In experiments on unstrained PbSe (Fm-3m), the volume is 28.45 Å³/atom (120 K, diffraction).
Q: What does HSE12 give for rock salt PbSe (ε_biax = -1.2% in the (110) plane)?
A: The atomic volume is 28.9 Å3/atom.

Task: estimate the LAK result for Mg2PbSiAs4 [I-4].
Answer: formation energy -0.31 eV atom⁻¹

Task: estimate the SevenNet-0 (machine-learned potential) result for ordered Ga0.6In0.4P0.8Sb0.2 [Cm].
Answer: polycrystalline shear modulus in the Voigt-Reuss-Hill approximation 22.51 GPa, Young's modulus E in the Hill approximation 59.50 GPa, ν (Hill average) 0.322, empirical-model Hv 3.399 GPa, speed of sound (longitudinal, polycrystalline) 4.293 km/s and polycrystalline transverse sound velocity 2.201 km/s

Experiment gives ZnTe (F-43m) a band gap of 2.26 eV.
Task: estimate the DSH result for ZnTe [R3m].
Answer: calculated minimum direct energy gap 2.682 eV

Task: estimate the DFT (LDA) result for Au2C [P63/mmc].
Answer: calculated band gap 0.00 eV

Q: What does DFT-HSE06 give for LaHgSi [P63/mmc]?
A: The compression modulus is 80 GPa.

Q: What does optB86b-vdW+SOC give for FeAl2 [Fmmm]?
A: The electronic DOS in a window of about ±0.4 eV centered on the Fermi energy is 0.580 states/eV per atom, the highest spin magnetic moment among all atomic sites is 0.909 Bohr magnetons and the maximum absolute site-resolved orbital moment m_orb is 0.021 Bohr magnetons.

Task: estimate the rMS-RPBEl result for Rh4Sn3Pb5 [P-43m] (+2.4% uniaxial strain along [110], other dimensions held).
Answer: calculated band gap 0.00 eV

Q: What does DFT-HSE06 give for Pb2HgSn2S5 [R-3m]?
A: The calculated minimum direct energy gap is 0.635 eV and the direction-averaged hole mass mh (harmonic mean) is 0.319 m_0.

Q: What does DFT-HSE06 give for LiHF2 [R-3m]?
A: The calculated minimum direct energy gap is 10.72 eV.

Q: What does DFT (LDA) give for Ni3Zn2Al [Cmmm] (remark: doubtful: it includes the strain energy of another functional's geometry)?
A: The formation energy is -0.42 eV atom⁻¹.

Q: What does DFT-PBEsol give for MgZn4SeTe4 [Imm2] (+2.4% uniaxial strain along [001], other dimensions held) (remark: without LO-TO splitting)?
A: The maximum zone-center phonon frequency (no LO-TO splitting) is 293 1/cm.

Task: estimate the DFT-r2SCAN result for TiTaCu [P4/nmm] (at 3 GPa) (remark: without LO-TO splitting).
Answer: maximum zone-center phonon frequency (no LO-TO splitting) 267 1/cm

Q: What does DFT-r2SCAN give for TaW3 [Cmcm]?
A: The atomic volume is 16.3 Å3/atom.

Task: estimate the optB88-vdW result for Ti4Ta4SiGe3 [Amm2] (+1.2% biaxial strain in the (100) plane).
Answer: electronic DOS in a window of about ±0.4 eV centered on the Fermi energy 0.639 states/eV per atom

Q: What does DFT-PBEsol give for Na2TiTeO6 [R3] (-0.8% biaxial strain in the (0001) plane)?
A: The calculated minimum direct energy gap is 2.770 eV.

Q: What does DFT-r2SCAN give for Y2Co2Cu [Immm] (at the lattice parameters of Y2Ir2Cu)?
A: The net magnetization is 0.38 μ_B/atom.

Task: estimate the DFT-PBEsol result for YScAg4 [C2/m] (ε_biax = +1.5% in the (010) plane).
Answer: atomic volume 19.5 Å3/atom

Q: What does DFT-PBEsol give for NiCuBi2 [P-3m1]?
A: The Debye characteristic temperature from elastic data is 222.3 K.

Q: What does r2SCAN+D3(BJ)-ATM give for Bi2Sn2O7 [C2/m]?
A: The atomic volume is 17.2 Å3/atom.

Task: estimate the DFT-HSE06 result for ordered Mg0.5Cd0.25Zn0.25Se [P-4m2].
Answer: me* 0.17 m_0

Q: What does DFT-HSE06 give for IrPt2Al2 [P-3m1] (at 20 GPa)?
A: The atomic volume is 13.8 Å3/atom.

Q: What does HISS give for tetragonal scheelite BiVO4 [I41/a] (-1.5% biaxial strain in the (110) plane)?
A: The calculated minimum direct energy gap is 3.790 eV.

Task: estimate the MACE-MPA-0 (machine-learned potential) result for Hf2ZrPtS8 [C2/m].
Answer: min. optical phonon freq. at Γ (imag. as negative) -44.21 1/cm

Task: estimate the DFT-r2SCAN result for ScWO4 [Cmmm].
Answer: electronic DOS in a window of about ±0.2 eV centered on the Fermi energy 0.273 states/eV per atom, polycrystalline shear modulus in the Voigt-Reuss-Hill approximation 93.70 GPa, Young's modulus E in the Hill approximation 246.3 GPa, ν (Hill average) 0.314, speed of sound (longitudinal, polycrystalline) 7.030 km/s and polycrystalline transverse sound velocity 3.659 km/s

Task: estimate the DFT-r2SCAN result for Co2ZrGe2 [I4/mmm] (ε_biax = +0.8% in the (110) plane) (remark: without LO-TO splitting).
Answer: maximum zone-center phonon frequency (no LO-TO splitting) 330 1/cm

Q: What does WC give for Tl2LiYI6 [Fm-3m]?
A: The formation energy is -1.26 eV atom⁻¹.

In the lab, unstrained ZnS (β, F-43m) shows a band gap of 3.6 eV (0 K).
Q: What does TPSSh give for sphalerite (ZnS) ([110]–[001] shear strain: +1.5%)?
A: The calculated minimum direct energy gap is 3.028 eV.

Task: estimate the DFT-r2SCAN result for Mg2PdH4 [I4/mmm].
Answer: atomic volume 9.1 Å3/atom

Q: What does DFT-r2SCAN give for Sr2TiRuO6 [I4/m] (pressurized to 10 GPa) (remark: without LO-TO splitting)?
A: The maximum zone-center phonon frequency (no LO-TO splitting) is 865 1/cm.

Q: What does DFT-PBEsol give for KTaSe2 [P-6m2]?
A: The min. optical phonon freq. at Γ (imag. as negative) is 101.8 1/cm.

Q: What does DFT-r2SCAN give for Sr6Te2S3Se [C2]?
A: The atomic volume is 31.4 Å3/atom.